Simulation summary

With vdW-DF-cx, we obtain for PtS2TaTe2 in P2/m an average DOS within approximately ±0.2 eV of the Fermi level of 0.478 states/eV per atom.
With DFT (PBEsol), we obtain for BaBi2Ga2O7 in R32 a volume per atom of 18.3 Å3/atom.
With DFT (r2SCAN), we obtain for AuZn2 in Immm (lattice fixed to that of AuAg2) an average DOS within approximately ±0.2 eV of the Fermi level of 0.278 states/eV per atom.
Calculations on Au2CuSnTe4 in I-42m with HSE12 yield an average DOS within approximately ±0.2 eV of the Fermi level of 0.395 states/eV per atom.
With DFT (PBEsol), we obtain for Hg3STe3Zn in R3m a volume per atom of 30.6 Å3/atom.
With DFT (PBEsol), we obtain for In3Ga3P2As4 in P3m1 a K0 of 64 GPa.
With DFT (r2SCAN), we obtain for BaO7Sc4 in Pmn21 (lattice fixed to that of BaGa4O7) a median optical transition energy of 8.552 eV.
Calculations on CoPt6In in P4/mmm (+1% biaxial strain in the (001) plane) with DFT (PBEsol) (remark: not the ground state) yield a strain perpendicular to the (001) plane of -1.329 %.
With DFT (PBEsol), we obtain for AlCuRu2 in P4/mmm a K0 of 233 GPa.
With RPA@r²SCAN, we obtain for FeHfPtSi2 in I-4m2 (remark: doubtful: it includes the strain energy of another functional's geometry) a formation enthalpy of -0.61 eV per atom.
With hybrid DFT (HSE06), we obtain for Al2As3In2N in Pmm2 (under uniaxial strain of -2% in the [001] direction) (remark: doubtful) a computed minimum direct band gap of 0.310 eV.
With MACE-MPA-0 (machine-learned potential), we obtain for Hf6Sb2V in P-62m (+5.4% shear deformation between [1-100] and [0001]) an E_strain of 13.57 meV/atom and a stress in shear of 3.774 GPa.
With PET-OMat-S (machine-learned potential), we obtain for NiSeTe in P213 an arithmetic mean of the Voigt and Reuss shear moduli of 34.41 GPa, a Young's modulus E in the Hill approximation of 90.06 GPa, a stiffness matrix element C11 of 131.4 GPa, a stiffness matrix element C12 of 51.86 GPa, a stiffness matrix element C44 of 31.23 GPa and a Poisson's ratio (Voigt–Reuss–Hill average) of 0.308.
Calculations on FeGeMn in Pmmn (ε_biax = +2.4% in the (001) plane) with DFT (PBEsol) yield an E_strain of 11.30 meV/atom and a mean in-plane stress σ∥ (positive = tensile) of 5.907 GPa.
With DFT (PBEsol), we obtain for HfTe2 in I-42d a computed band-gap energy of 0.91 eV.
Calculations on Cd3Se2Te3Zn2 in R3m (+4.5% shear deformation between [1-100] and [0001]) with hybrid DFT (HSE06) yield a computed band-gap energy of 1.20 eV.
With PET-OMat-S (machine-learned potential), we obtain for Ba2HfSe4 in P21/m a formation enthalpy of -1.72 eV per atom.
With HLE17, we obtain for V2Sn3Se10 in P-3m1 (at 2 GPa) an average DOS within approximately ±0.4 eV of the Fermi level of 0.421 states/eV per atom, a spin polarisation in the vicinity of the Fermi level of 68.01 % and a largest atomic spin magnetic moment of 2.132 Bohr magnetons.
In the lab, C6H4S4 (P-1) shows a = 8.31, b = 12.78, c = 7.958 Å (100 K, X-ray diffraction, on the paper's own axes). With r²SCAN+D3(BJ), we obtain for C6H4S4 in P-1 (at 4 GPa) an a of 7.197 Å, a b-axis lattice constant of 8.041 Å, a cell length c of 11.97 Å, a volumetric mass density of 2.052 g/cm³, a mean nearest-neighbour (NN) spacing of 1.302 Å and a d_min(C–first shell) of 1.074 Å.
Calculations on CoNiSi4 in R-3m with DFT (PBEsol) yield a volume per atom of 12.7 Å3/atom.
In experiments on AgCNS (C2/c), the band gap is 3.4 eV (powder, nanostructure, diffuse reflectance). Calculations on monoclinic AgCNS (under uniaxial strain of -1.5% in the [100] direction) with GW (G₀W₀@r²SCAN) yield a computed band-gap energy of 3.83 eV.
Calculations on palladium diphosphide in Pa-3 (lattice fixed to that of NiP2) with DFT (PBEsol) yield an arithmetic mean of the Voigt and Reuss shear moduli of 116.6 GPa, a Young's modulus E in the Hill approximation of 313.2 GPa, a stiffness matrix element C11 of 570.9 GPa, a stiffness matrix element C12 of 212.8 GPa and a stiffness matrix element C44 of 86.97 GPa.
With DFT (r2SCAN), we obtain for ZnLuAlTe4 in I-4 a harmonic mean of the directional hole effective masses of 1.611 m_e.
With PET-MAD-S 1.6 (machine-learned potential), we obtain for Ge6SSe3Te2 in P3m1 a formation enthalpy of -0.11 eV per atom.
Calculations on CCu3S4 in I-42m (under uniaxial strain of -0.5% in the [001] direction) with PET-MAD-S 1.6 (machine-learned potential) yield a volume per atom of 15.3 Å3/atom.
With DFT (PBEsol), we obtain for BeTe5Zn4 in I-4 a volumetric mass density of 5.662 g/cm³, a mean nearest-neighbour (NN) spacing of 2.531 Å, an a of 9.441 Å, a cell length c of 5.980 Å and an average Zn-site bond length (4 nearest neighbors) of 2.625 Å.
With DFT (r2SCAN), we obtain for platinum pernitride in Pa-3 (ε_biax = +0.8% in the (001) plane) an E_strain of 3.032 meV/atom and a mean in-plane stress σ∥ (positive = tensile) of 6.371 GPa.
With DFT (r2SCAN), we obtain for HfZr5C6 in C2/m (+1.5% biaxial strain in the (100) plane) a volume per atom of 13.3 Å3/atom.
With SevenNet-0 (machine-learned potential), we obtain for AlCoNiSi2 in Cm a volume per atom of 12.7 Å3/atom.
With PET-MAD-S 1.6 (machine-learned potential), we obtain for B2GeMgN4 in I-42m (remark: without LO-TO splitting) a maximum zone-center phonon frequency (no LO-TO splitting) of 952 1/cm.
Calculations on MnC18N5H16O4 in P-1 (under uniaxial strain of +4.5% in the [001] direction) with rev-vdW-DF2 yield a largest atomic spin magnetic moment of 3.490 Bohr magnetons.
Calculations on AlHf7N2 in Fm-3m with revTPSS yield a computed band-gap energy of 0.00 eV.